Calculated properties

formula & symmetry & system & method & remark & result & experimental value \\
\hline
Hg2MgZn3Se6 & Cc & - & DFT-PBE & - & effective mass of electrons 0.06 m0 & - \\
Sn$_2$Hg$_3$Se$_4$Te & I4mm & - & DFT (LDA) & - & calculated energy band gap 0.0 eV & - \\
AuSn$_8$Sb & C222 & (001)-plane biaxial strain: +0.75% & PET-OMAD-S (machine-learned potential) & - & volume 27 Å³ per atom & - \\
ZrW$_2$TiSi$_4$ & Pmm2 & at 16 GPa & LAK & - & calculated energy band gap 0.0 eV & - \\
YPt$_2$InAs & P4/nmm & - & DFT-PBEsol & - & average DOS within approximately ±0.2 eV of the Fermi level 0.602 states/eV per atom & - \\
In & R-3m & - & DFT (LDA) & - & volume 25 Å³ per atom & In (I4/mmm): volume = 25.49 Å³/atom (diffraction) \\
In$_4$PAs$_2$Sb & Pmm2 & (001)-plane biaxial strain: -2.4% & DFT-PBEsol & - & volume 28 Å³ per atom & - \\
CdSnSSe & P4/mmm & at 4 GPa & DFT-PBE & - & volume 23 Å³ per atom & - \\
CsRbPdHgI$_6$ & P4/nmm & - & r²SCAN+D3(BJ)-ATM & doubtful: it includes the strain energy of another functional's geometry & total energy with respect to the I$\bar{4}$m2-ordered phase -0.661 meV atom⁻¹ & - \\
Ti$_4$CN$_3$ & P$\bar{3}$m1 & - & DFT-PBEsol & - & volume 10 Å³ per atom & - \\
SbTaBi2F2 & P-6m2 & - & PBE+D3(BJ) & - & volume 20 Å³ per atom & - \\
Sb$_2$Se$_2$Te & - & isolated sheet, both in-plane lattice constants changed by +1.5% & DFT-PBEsol & - & hole effective mass m$_h$* harmonically averaged over directions 0.489 m0; strain-induced change in total energy 3.345 meV atom⁻¹; average in-plane stress (tensile positive) 1.282 N/m & - \\
Pb$_2$Si$_4$C$_3$Ge$_3$ & P3m1 & - & rev-vdW-DF2 & - & average DOS within approximately ±0.4 eV of the Fermi level 0.211 states/eV per atom & - \\
Cd2ZnS3 & Imm2 & - & SevenNet-0+D3(BJ) (machine-learned potential) & - & volume 23 Å³ per atom & - \\
Sr$_2$MnIn$_2$O$_6$ & I4/mmm & - & PBE+U & - & net magnetic moment μ 0.0 Bohr magnetons per atom & - \\
V$_8$CP & P4/mmm & at 6 GPa & DFT-r2SCAN & - & average DOS within approximately ±0.2 eV of the Fermi level 1.091 states/eV per atom & - \\
PbBrI & P3m1 & (0001)-plane biaxial strain: +1.6% & DFT (LDA) & - & strain-induced change in total energy 1.628 meV atom⁻¹; average in-plane normal stress (+ tensile, − compressive) 0.474 GPa & - \\
ScGeGaTe$_4$ & I$\bar{4}$m2 & - & DFT-PBEsol & - & volume 27 Å³ per atom & - \\
TaNbBi2 & Imm2 & - & PW91 & - & calculated energy band gap 0.0 eV & - \\
TaPtSe$_4$ & P2/m & - & PBE+D3(BJ) & - & average DOS within approximately ±0.2 eV of the Fermi level 0.565 states/eV per atom & - \\
MnPO$_4$ & Cmcm & biaxially strained by +2% in the (001) plane, cell otherwise fixed & DFT-PBEsol & doubtful: it includes the strain energy of another functional's geometry & strain-induced change in total energy 9.869 meV atom⁻¹ & - \\
FeCo$_6$ & R$\bar{3}$m & (0001)-plane biaxial strain: +0.75% & DFT-PBEsol & - & average DOS within approximately ±0.2 eV of the Fermi level 1.110 states/eV per atom; spin polarization near the Fermi level -63.31 %; maximum spin magnetic moment on a single atom 2.354 μB; strain-induced change in total energy 1.639 meV atom⁻¹; average in-plane normal stress (+ tensile, − compressive) 3.313 GPa & - \\
ordered Sn$_{0.4}$Si$_{0.1}$Ge$_{0.5}$ & Imm2 & - & DFT-r2SCAN & - & a-axis length 4.246 Å; b lattice parameter 4.251 Å; length of lattice vector c 30.20 Å; mass density 5.276 g cm⁻³; avg. NN distance r$_{NN}$ 2.568 Å & - \\
Ge$_2$SiC & P$\bar{6}$m2 & - & DFT (LDA) & - & E$_f$ 1.3 eV/atom & - \\